Calculated properties

crystal & symmetry & case & method & remark & result & experiment \\
\hline
In3GaSe4 & Pm & -1.2% uniaxial strain along [100] & PBE+D3(BJ) & - & mean electron effective mass 0.08 m_e & - \\
Ag$_3$Cu$_3$Sn$_2$ & #6 & - & DFT-PBEsol & - & lattice constant a 4.840 Å; lattice constant b 4.439 Å; lattice constant c 6.000 Å; density 9.685 g/cm³; mean distance to the nearest neighbour 2.683 Å; β of the conventional cell 91.23 ° & - \\
YSc$_2$In$_3$N$_6$ & #12 & (010) in-plane biaxial strain of +1.5% & PW91 & - & mean electron effective mass 0.20 m_e & - \\
MgCu$_3$ & #65 & - & LAK & - & density of states within about 0.2 eV of the Fermi level 0.289 states/eV per atom; mean Fermi velocity 9.766 10⁵ m/s & - \\
Nb$_3$Ru$_6$Co$_2$Ni & #25 & P = 12 GPa & DFT-PBEsol & - & calculated band gap 0.00 eV & - \\
Pb$_2$ZrTiO$_6$ (PZT 50/50) & #25 & - & DFT-PBE & - & volume 14.4 Å³/atom & - \\
ordered CdS$_{0.75}$Se$_{0.25}$ & #12 & - & DFT-r2SCAN & - & calculated band gap 0.35 eV & - \\
BaZrIn$_6$ & #123 & - & DFT-PBEsol & - & volume 25.0 Å³/atom & - \\
ScTaO$_4$ (scandium tantalate) & #115 & - & DFT-PBE & without LO-TO splitting & highest zone-center phonon frequency 670 cm-1 & - \\
ζ-Fe2N-type tungsten semicarbide & - & - & DFT-PBEsol & - & lattice constant a 4.713 Å; lattice constant b 6.043 Å; lattice constant c 5.182 Å; density 17.09 g/cm³; mean distance to the nearest neighbour 2.097 Å; shortest distance from W to another atom 2.097 Å & a = 4.719, b = 6.017, c = 5.181 Å (single crystal, single-crystal X-ray diffraction, on the paper's own axes); W2C (hexagonal): density = 17.3 g/cm³ (theoretical (fully dense), approximate) \\
Y$_2$Fe$_5$Ni$_5$ & #38 & - & DFT-PBE & - & net magnetic moment 1.13 μB/atom & - \\
BiMn$_2$SbO$_6$ & #8 & - & PET-OMat-S (machine-learned potential) & - & bulk modulus 76 GPa & - \\